Calculated properties

Within PBEsol, AuAg3In intermetallic [R3m] (under biaxial strain of +3% in the (0001) plane) is found to have a unit-cell edge length a of 3.060 Å, a unit-cell edge length c of 34.12 Å, a volumetric mass density of 11.45 g/cm^3, a nearest-neighbor distance averaged over all atoms of 2.855 Å, a shortest In nearest-neighbour distance of 2.948 Å and a maximum distance from In to its first-shell neighbors of 3.060 Å.

Within r2SCAN, lead zirconium titanium oxide (Pb3ZrTi2O9) [Cmmm] (P = 4 GPa) is found to have a unit-cell edge length a of 5.633 Å, a unit-cell parameter b of 16.88 Å, a unit-cell edge length c of 4.005 Å, a volumetric mass density of 8.307 g/cm^3, a nearest-neighbor distance averaged over all atoms of 2.082 Å and a shortest O nearest-neighbour distance of 1.895 Å.

SnSi2O6 [C2] (+2% uniaxial deformation along [001]) was studied in PBEsol, where its unit-cell edge length a equals 9.102 Å, its unit-cell parameter b equals 4.875 Å, its unit-cell edge length c equals 5.800 Å, its volumetric mass density equals 3.495 g/cm^3, its nearest-neighbor distance averaged over all atoms equals 1.664 Å and its shortest Si nearest-neighbour distance equals 1.626 Å.

lithium lanthanum lead phosphide (LiLaPbP2) [Pmmm] (under biaxial strain of -0.75% in the (001) plane) was studied in PBE, where its unit-cell edge length a equals 4.054 Å, its unit-cell parameter b equals 4.145 Å, its unit-cell edge length c equals 6.535 Å, its volumetric mass density equals 6.275 g/cm^3, its nearest-neighbor distance averaged over all atoms equals 2.699 Å and its shortest Pb nearest-neighbour distance equals 2.899 Å.

Within PBEsol, Li2HOCl [Pnma] is found to have a unit-cell edge length a of 9.649 Å, a unit-cell parameter b of 5.410 Å, a unit-cell edge length c of 5.544 Å, a volumetric mass density of 1.523 g/cm^3 and a nearest-neighbor distance averaged over all atoms of 1.612 Å.

Within PBE, lithium hafnium tungsten oxide (Li2HfWO6) [C2] (+0.8% uniaxial deformation along [001]) is found to have a unit-cell edge length a of 5.122 Å, a unit-cell parameter b of 9.789 Å, a unit-cell edge length c of 5.171 Å, a volumetric mass density of 6.168 g/cm^3, a nearest-neighbor distance averaged over all atoms of 1.980 Å and a shortest O nearest-neighbour distance of 1.919 Å.

MoVS2Te2 [P3m1] (-0.75% uniaxial deformation along [1-100]) was studied in PBE+D3(BJ), where its unit-cell edge length a equals 3.312 Å, its unit-cell edge length c equals 12.77 Å, its volumetric mass density equals 6.354 g/cm^3, its nearest-neighbor distance averaged over all atoms equals 2.479 Å, its shortest S nearest-neighbour distance equals 2.326 Å and its maximum distance from S to its first-shell neighbors equals 2.418 Å.

ordered LiTa0.5Nb0.5O3 [P4/m] (P = 4 GPa) was studied in PBEsol, where its unit-cell edge length a equals 5.313 Å, its unit-cell edge length c equals 3.893 Å, its volumetric mass density equals 5.798 g/cm^3, its nearest-neighbor distance averaged over all atoms equals 2.032 Å, its shortest Nb nearest-neighbour distance equals 1.946 Å and its maximum distance from Nb to its first-shell neighbors equals 1.965 Å.

GeSi2 [P3m1] (-2.4% biaxial strain in the (11-20) plane) was studied in PBEsol, where its unit-cell edge length a equals 3.837 Å, its unit-cell edge length c equals 9.297 Å, its volumetric mass density equals 3.542 g/cm^3, its nearest-neighbor distance averaged over all atoms equals 2.335 Å, its shortest Si nearest-neighbour distance equals 2.312 Å and its maximum distance from Si to its first-shell neighbors equals 2.375 Å.

orthorhombic tridymite (SiO2) [C2221] was studied in PBEsol, where its unit-cell edge length a equals 5.001 Å, its unit-cell parameter b equals 8.879 Å, its unit-cell edge length c equals 8.312 Å, its volumetric mass density equals 2.163 g/cm^3, its nearest-neighbor distance averaged over all atoms equals 1.615 Å and its shortest Si nearest-neighbour distance equals 1.610 Å. Measurements on it find a = 5.034, b = 8.755, c = 8.212 Å (diffraction, on the paper's own axes) and a density of 2.26 g/cm³ (α-tridymite, natural mineral).

Within r2SCAN, cesium cadmium nickel fluoride (Cs4CdNi3F12) [R-3m] is found to have a unit-cell edge length a of 6.204 Å, a unit-cell edge length c of 29.96 Å, a volumetric mass density of 5.228 g/cm^3, a nearest-neighbor distance averaged over all atoms of 2.235 Å, a shortest Cd nearest-neighbour distance of 2.257 Å and a maximum distance from Cd to its first-shell neighbors of 2.257 Å. Measurements on it find a = 6.21, c = 30 Å (diffraction).

Within PBE, europium nickel germanide (EuNi2Ge2) [I4/mmm] (-1.5% uniaxial deformation along [110]) is found to have a unit-cell edge length a of 4.114 Å, a unit-cell edge length c of 10.12 Å, a volumetric mass density of 8.044 g/cm^3, a nearest-neighbor distance averaged over all atoms of 2.535 Å, a shortest Eu nearest-neighbour distance of 3.178 Å and a maximum distance from Eu to its first-shell neighbors of 3.260 Å. Experimentally, unstrained EuNi2Ge2 (CeGa2Al2 (BaAl4) type, I4/mmm) has a = 4.14, c = 10.1 Å (X-ray diffraction).

Within PBE, barium indium silicide (BaIn4Si3) [P4/mmm] is found to have a unit-cell edge length a of 4.767 Å, a unit-cell edge length c of 9.296 Å, a volumetric mass density of 5.352 g/cm^3, a nearest-neighbor distance averaged over all atoms of 2.872 Å, a shortest Ba nearest-neighbour distance of 3.573 Å and a maximum distance from Ba to its first-shell neighbors of 3.784 Å.

Within PBEsol, CoZnSi2As2 [R3m] is found to have a unit-cell edge length a of 3.889 Å, a unit-cell edge length c of 21.94 Å, a volumetric mass density of 5.725 g/cm^3 and a nearest-neighbor distance averaged over all atoms of 2.419 Å.

barium manganese nickel fluoride (Ba2Mn2NiF10) [C2/m] was studied in PBE+U, where its unit-cell edge length a equals 19.18 Å, its unit-cell parameter b equals 6.298 Å, its unit-cell edge length c equals 7.857 Å and its interaxial angle β in the conventional cell equals 111.6 degrees.

roquesite (CuInS2) was studied in r2SCAN, where its unit-cell edge length a equals 5.521 Å, its unit-cell edge length c equals 11.13 Å, its volumetric mass density equals 4.748 g/cm^3 and its nearest-neighbor distance averaged over all atoms equals 2.356 Å. In the lab, it shows a = 5.528, c = 11.08 Å (chalcopyrite, 298 K) and a density of 4.75 g/cm³ (chalcopyrite).

Within r2SCAN, niobium oxide (NbO2) [I41/amd] (under biaxial strain of -1.5% in the (110) plane) is found to have a unit-cell edge length a of 4.008 Å, a unit-cell edge length c of 8.668 Å, a volumetric mass density of 5.960 g/cm^3, a nearest-neighbor distance averaged over all atoms of 2.004 Å, a shortest Nb nearest-neighbour distance of 2.004 Å and a maximum distance from Nb to its first-shell neighbors of 2.135 Å. In the lab, unstrained NbO2 (I41/a) shows a density of 5.9 g/cm³ (X-ray).

B2 CsCl (under biaxial strain of -0.5% in the (111) plane) was studied in PBEsol, where its unit-cell edge length a equals 4.055 Å, its volumetric mass density equals 4.193 g/cm^3, its nearest-neighbor distance averaged over all atoms equals 3.505 Å, its shortest Cl nearest-neighbour distance equals 3.505 Å, its maximum distance from Cl to its first-shell neighbors equals 3.533 Å and its ε⊥ (normal to the (111) plane) equals 0.419 %. Experimentally, unstrained CsCl (CsCl structure, Pm-3m) has a = 4.12 Å (293 K). Experimentally, unstrained CsCl (Pm-3m) has a density of 3.9887 g/cm³ (273 K).

Within PBE+U, Rb2LiCr3F12 [R-3m] is found to have a unit-cell edge length a of 7.357 Å and a unit-cell edge length c of 17.93 Å.

tetragonal ZrO2 (under biaxial strain of +1.5% in the (110) plane) was studied in PBE, where its unit-cell edge length a equals 3.639 Å, its unit-cell edge length c equals 5.359 Å, its volumetric mass density equals 5.767 g/cm^3, its nearest-neighbor distance averaged over all atoms equals 2.079 Å, its shortest Zr nearest-neighbour distance equals 2.079 Å and its maximum distance from Zr to its first-shell neighbors equals 2.079 Å. As measured, unstrained ZrO2 (P42/nmc) has a = 3.599, c = 5.159 Å (powder X-ray diffraction). As measured, unstrained ZrO2 (tetragonal, P42/nmc) has a density of 6.1 g/cm³ (theoretical density).

A sheet of platinum selenide (PtSe2) was studied in PBE, where its unit-cell edge length a equals 3.745 Å, its nearest-neighbor distance averaged over all atoms equals 2.529 Å and its out-of-plane distance between the outermost atoms equals 2.622 Å.

barium tin zirconium oxide (BaSnZr2O6) [Pmm2] was studied in r2SCAN, where its unit-cell edge length a equals 4.170 Å, its unit-cell parameter b equals 8.353 Å, its unit-cell edge length c equals 4.238 Å, its volumetric mass density equals 6.012 g/cm^3, its nearest-neighbor distance averaged over all atoms equals 2.154 Å and its shortest O nearest-neighbour distance equals 1.985 Å.

cubic K2ReBr6 [Fm-3m] (under biaxial strain of -1% in the (111) plane) was studied in PBE (remark: not the ground state), where its unit-cell edge length a equals 10.60 Å, its volumetric mass density equals 4.147 g/cm^3, its nearest-neighbor distance averaged over all atoms equals 2.796 Å, its shortest K nearest-neighbour distance equals 3.729 Å, its maximum distance from K to its first-shell neighbors equals 3.789 Å and its ε⊥ (normal to the (111) plane) equals 0.705 %. In experiments on unstrained K2ReBr6 (J1_1 type, Fm-3m), the density is 4.4 g/cm³ (X-ray density). In experiments on unstrained K2ReBr6 (K2PtCl6 type, Fm-3m), a = 10.387 Å (X-ray powder diffraction).

TaGeSi [I4mm] was studied in PBE, where its unit-cell edge length a equals 3.344 Å, its unit-cell edge length c equals 8.385 Å, its volumetric mass density equals 9.975 g/cm^3, its nearest-neighbor distance averaged over all atoms equals 2.734 Å, its shortest Si nearest-neighbour distance equals 2.723 Å and its maximum distance from Si to its first-shell neighbors equals 2.842 Å.